In the lab, CeSF (P4/nmm) shows a volume of 18.45 Å³/atom (diffraction). At the DFT (r2SCAN) level, cerium fluorosulfide (P4/nmm, #129) shows a volume of 18.5 Å³/atom.
As measured, TiAl2 (Cmmm) has a volume of 16.09 Å³/atom (diffraction). According to DFT (r2SCAN), TiAl2 (Cmmm, #65) has a volume of 15.7 Å³/atom.
When AgZnPO4 (P21/c) is measured, the volume is 14.08 Å³/atom (296 K, diffraction). At the DFT (r2SCAN) level, silver zinc phosphate (P2_1/c, #14) shows a volume of 14.0 Å³/atom.
In experiments on NbO2 (I41/a), the volume is 11.71 Å³/atom (diffraction). According to DFT (r2SCAN), rutile niobium dioxide has a volume of 11.8 Å³/atom.
In experiments on Ni3(PO4)2·8H2O (C2/m), the volume is 7.99 Å³/atom (298 K, diffraction). At the r²SCAN+U+rVV10 level, vivianite-type Ni3(PO4)2·8H2O shows a volume of 7.7 Å³/atom.
Experimentally, Li3BS3 (Pnma) has a volume of 18.05 Å³/atom (293 K, diffraction). At the DFT (r2SCAN) level, lithium orthothioborate (Pnma, #62) shows a volume of 18.1 Å³/atom.
Experiment gives MnRuAs (P-62m) a volume of 14.76 Å³/atom (diffraction). According to DFT (r2SCAN), MnRuAs (P-62m, #189) has a volume of 14.8 Å³/atom.
In the lab, CuZn2(AsO4)2 (P-1) shows a volume of 12.06 Å³/atom (diffraction). According to DFT (r2SCAN), CuZn2(AsO4)2 (P-1, #2) has a volume of 12.0 Å³/atom.
According to DFT (r2SCAN), Sr4ZnRe2O12 (R-3m) has a volume of 12.5 Å³/atom.
At the DFT (r2SCAN) level, BaAg2TiS4 (I222, #23) shows a volume of 24.2 Å³/atom.
According to r²SCAN+U, CaNi3(CO3)4 (R32) has a volume of 10.0 Å³/atom.
At the DFT (r2SCAN) level, AgAlSeS (Cc) shows a volume of 22.8 Å³/atom.
According to DFT (r2SCAN), Ba3Zr2TiO9 (P-3m1, #164) has a volume of 14.1 Å³/atom.
At the r²SCAN+rVV10 level, BiAsSe (Pnma, #62) shows a volume of 26.4 Å³/atom.
At the DFT (r2SCAN) level, Sr2TcO4 (I4/mmm) shows a volume of 13.9 Å³/atom.
According to DFT (r2SCAN), Ba3NbO6 (P1, #1) has a volume of 17.5 Å³/atom.
According to DFT (r2SCAN), YZr4O9 (P1, #1) has a volume of 12.3 Å³/atom.
Experiment gives CaRh2O4 (Pnma) a volume of 10.48 Å³/atom (diffraction). At the DFT (r2SCAN) level, CaRh2O4 (Pnma, #62) shows a volume of 10.8 Å³/atom.
In experiments on AgBiSe2 (R-3m), the volume is 24.77 Å³/atom (diffraction). According to DFT (r2SCAN), rhombohedral silver bismuth selenide has a volume of 24.9 Å³/atom.
According to DFT (r2SCAN), Ba3VO6 (Cmc2_1, #36) has a volume of 19.8 Å³/atom.
According to r²SCAN+rVV10, Bi4Se5S (C2/m, #12) has a volume of 29.7 Å³/atom.
At the DFT (r2SCAN) level, Gd3Bi2O8 (Cm, #8) shows a volume of 15.6 Å³/atom.
According to r²SCAN+U, ZnFe5O8 (I-4m2) has a volume of 10.9 Å³/atom.
As measured, K3NaP2O6F2 (P-3m1) has a volume of 15.14 Å³/atom (diffraction). According to DFT (r2SCAN), K3NaP2O6F2 (P-3m1, #164) has a volume of 14.9 Å³/atom.